SnZnAu₂SeTe₃ in Cm by DFT (PBEsol) => volume per atom 29.5 Å³ per atom
LuSbS in I4/mmm by DFT (PBEsol) => volume per atom 22.2 Å³ per atom
In₂Ta in P4/mmm by DFT (PBEsol) => volume per atom 21.0 Å³ per atom
distrontium stannate (Sr₂SnO₄) in Cmce, -1% equibiaxial strain in (100) by DFT (r2SCAN) => volume per atom 14.7 Å³ per atom
ordered ZnSn₀.₅Ge₀.₅N₂ in Pc by DFT (PBEsol) => volume per atom 12.3 Å³ per atom
TaAs2 in P6222, at 10 GPa by MS-PBEl => volume per atom 15.6 Å³ per atom
MoTiSSe₃ in P3m1, +1.6% equibiaxial strain in (0001) by GFN1-xTB (tight binding) (remark: doubtful: it relaxed to a cell whose proportions differ from the given one's by over 8%) => volume per atom 19.7 Å³ per atom
hexagonal gadox in P3̄m1 by HISS => volume per atom 17.1 Å³ per atom; vs experiment: volume = 17.12 Å³/atom (diffraction)